First-principles data

Task: estimate the LDA result for CrW₂Ta (space group Imm2).
Answer: average volume per atom 15 Å³/atom

Q: What does TPSSh give for CaTl₂GeS₄ (space group I4̄2m)?
A: The average volume per atom is 25 Å³/atom.

Task: estimate the r²SCAN result for Al₂GaN₃ (space group C222).
Answer: average volume per atom 11 Å³/atom

Task: estimate the PBEsol result for InAuZr (space group F4̄3m) (under biaxial strain of -0.75% in the (111) plane).
Answer: average volume per atom 22 Å³/atom

Task: estimate the HISS result for AuCuGa2Te4 (space group I-42m).
Answer: average volume per atom 28 Å³/atom

Q: What does PET-MAD-S 1.6 (machine-learned potential) give for CdMg3STe3 (space group R3m)?
A: The average volume per atom is 31 Å³/atom.

Task: estimate the r²SCAN result for Pt₅Rh (space group Cmmm) (under biaxial strain of +3% in the (010) plane).
Answer: average volume per atom 15 Å³/atom

Q: What does r²SCAN give for InMgCa (space group P4/nmm) (at p = 2 GPa)?
A: The average volume per atom is 27 Å³/atom.

Task: estimate the r²SCAN result for PtTl₂F₆ (space group Fm3̄m).
Answer: average volume per atom 17 Å³/atom

Q: What does vdW-DF-C09 give for PtCu₂Ni (space group P4/mmm)?
A: The average volume per atom is 12 Å³/atom.

Q: What does r²SCAN give for V₄Ba₅O₁₅ (space group P3̄m1)?
A: The average volume per atom is 13 Å³/atom.

Task: estimate the SCAN+rVV10 result for Pt₃PdS₈ (space group P3̄m1).
Answer: average volume per atom 19 Å³/atom

Task: estimate the r2SCAN+D3(BJ) result for Nb₂S (space group P4/nmm) (+2% [110] uniaxial strain).
Answer: average volume per atom 17 Å³/atom

In experiments on TlLi3 (Fm-3m), the volume is 18.55 Å³/atom (diffraction).
Task: estimate the rVV10 result for TlLi₃ (space group Fm3̄m).
Answer: average volume per atom 19 Å³/atom

Experiment gives GaInO3 (P63/mmc) a volume of 11.42 Å³/atom (diffraction).
Q: What does PBEsol give for GaInO₃ (space group Pcca)?
A: The average volume per atom is 12 Å³/atom.

Measurements on unstrained HgTe (F-43m) find a volume of 33.50 Å³/atom (diffraction).
Q: What does SOGGA give for zincblende HgTe (under biaxial strain of -2.4% in the (001) plane)?
A: The average volume per atom is 34 Å³/atom.

Task: estimate the HSE06 result for TaGeSi (space group I4mm).
Answer: average volume per atom 15 Å³/atom

Q: What does r²SCAN give for AgPd₃Ni (space group C2/c)?
A: The average volume per atom is 15 Å³/atom.

Q: What does TPSS give for Ru₃Ta₄ (space group P6/mmm)?
A: The average volume per atom is 16 Å³/atom.

As measured, TaSe2 (P63/mmc) has a volume of 21.67 Å³/atom (diffraction).
Q: What does rev-vdW-DF2 give for 1T-TaSe₂?
A: The average volume per atom is 22 Å³/atom.

Q: What does SevenNet-0 (machine-learned potential) give for Ir₂NbCd (space group P4/mmm)?
A: The average volume per atom is 17 Å³/atom.

Task: estimate the PBEsol result for W₅Nb (space group P3̄m1).
Answer: average volume per atom 16 Å³/atom

Q: What does PBEsol give for NbTaRb₂O₆ (space group Imm2)?
A: The average volume per atom is 13 Å³/atom.

Task: estimate the AM05 result for Rb₂CsAt₃ (space group P3̄m1) (under biaxial strain of -0.5% in the (0001) plane).
Answer: average volume per atom 58 Å³/atom

As measured, unstrained CuGaS2 (I-42d) has a volume of 18.72 Å³/atom (diffraction).
Task: estimate the PET-MAD-S 1.6 (machine-learned potential) result for chalcopyrite CuGaS2 (space group I-42d) (-0.75% biaxial strain in the (001) plane).
Answer: average volume per atom 19 Å³/atom

Q: What does optB88-vdW give for Si₂S₃Se (space group P1)?
A: The average volume per atom is 25 Å³/atom.

Task: estimate the PBEsol result for K₆B₂AsP₃ (space group P1).
Answer: average volume per atom 29 Å³/atom

Q: What does PET-OMat-S (machine-learned potential) give for VTaHf₂C₄ (space group Cmmm)?
A: The average volume per atom is 11 Å³/atom.

In experiments on Ta2O5 (Pmmm), the volume is 12.73 Å³/atom (diffraction).
Task: estimate the r²SCAN result for Ta2O5 (space group Cmmm).
Answer: average volume per atom 14 Å³/atom

Q: What does PBEsol give for La₂SrS₂H₄ (space group I4/mmm)?
A: The average volume per atom is 17 Å³/atom.

Task: estimate the r2SCAN+D3(BJ)-ATM result for BaTaBiO6 (space group P312).
Answer: average volume per atom 16 Å³/atom

Experiment gives CuSeO3 (P21/c) at ambient pressure a volume of 13.36 Å³/atom (diffraction).
Q: What does LDA+U give for CuSeO₃ (space group P1̄) (at p = 8 GPa) (remark: not the ground state)?
A: The average volume per atom is 10 Å³/atom.